At the r2SCAN level, α-BeO4S (T/K = 600) shows a frequency ω at which the normalized cumulative κ_L reaches 50% of 116 cm-1 and a frequency ω at which the normalized cumulative κ_L reaches 90% of 267 cm-1. At the r²SCAN+rVV10 level, HfTe3 in P2_1/m, no. 11 (T/K = 300) shows a frequency ω at which the normalized cumulative κ_L reaches 50% of 40 cm-1 and a frequency ω at which the normalized cumulative κ_L reaches 90% of 93 cm-1. According to r²SCAN and HSE06, Ba4InIrO8 in Cmmm has a strongest IR peak position of 575 cm-1, an integrated intensity of the strongest infrared absorption band of 1697 km/mol, an IR intensity summed over all modes of 11686 km/mol and a highest polar longitudinal optical phonon frequency of 671 cm-1. According to r²SCAN+rVV10, BiSiTe3 in R-3 has a volume of 34 Å3/atom. According to r²SCAN + SOC, holes in OZn in P6_3mc, no. 186 (remark: The undoped crystal's own electrons and holes change the coefficient by 10 μV/K or more up to 10¹⁸ per cm³ at 900 K, and the second set's often at heavier doping and lower temperature too. Those values hang on the gap, and on giving electrons and holes the same relaxation time. r2SCAN usually makes a gap too narrow. HSE06 gives these bands a gap of 2.43 eV) has a S at carrier concentration 1e+18 cm⁻³ and T = 300 K of 637 μV/K, a S at carrier concentration 1e+19 cm⁻³ and T = 300 K of 440 μV/K, a S at carrier concentration 1e+20 cm⁻³ and T = 300 K of 252 μV/K and a S at carrier concentration 1e+21 cm⁻³ and T = 300 K of 97 μV/K. At the r²SCAN + SOC level, holes in YTaO4 in P21/c shows a maximum PF/τ at 300 K of 14 ×10¹⁰ W/(m K² s), a maximum PF/τ at 600 K of 23 ×10¹⁰ W/(m K² s) and a maximum PF/τ at 900 K of 24 ×10¹⁰ W/(m K² s). At the r²SCAN+rVV10 level, 2H-SnS2 in P-3m1 shows a ΔE_f of -0.5 eV/atom. In the lab, it shows a formation enthalpy of -150 kJ/mol, or -0.53 eV/atom (298 K, thermochemical tables). According to r²SCAN + SOC, electrons in BiIn3S6 in P21/m has a maximum PF/τ at 300 K of 6.4 ×10¹⁰ W/(m K² s), a maximum PF/τ at 600 K of 10 ×10¹⁰ W/(m K² s) and a maximum PF/τ at 900 K of 13 ×10¹⁰ W/(m K² s).